HfSSe (space group C2/m, No. 12)
functional: SevenNet-l3i5+D3(BJ) (machine-learned potential)
cell volume per atom: 23.1 Å³/atom

FeCrB₂ (space group Pmc2₁, No. 26)
functional: DFT-PBEsol
cell volume per atom: 8.1 Å³/atom

Re₂BiCsO₈ (space group P3̄m1, No. 164)
functional: PET-MAD-S 1.6 (machine-learned potential)
cell volume per atom: 22.6 Å³/atom

ordered ZrSn₀.₅Si₀.₅O₄ (space group P1̄, No. 2)
functional: DFT (r2SCAN)
cell volume per atom: 11.3 Å³/atom

Ni₃Co₂Si₁₀ (space group Immm, No. 71)
functional: DFT (r2SCAN)
cell volume per atom: 12.7 Å³/atom

ordered Sn₀.₃₇₅Si₀.₆₂₅ (space group I4̄2m, No. 121)
functional: GFN1-xTB (tight binding)
cell volume per atom: 18.1 Å³/atom

Li2AlInSe4 (space group I-4)
functional: RPBE
cell volume per atom: 26.4 Å³/atom

AgTe₃ (space group Im3̄m, No. 229)
functional: DFT-PBEsol
cell volume per atom: 27.1 Å³/atom
experiment: AgTe3 (R3m): volume = 28.44 Å³/atom (diffraction)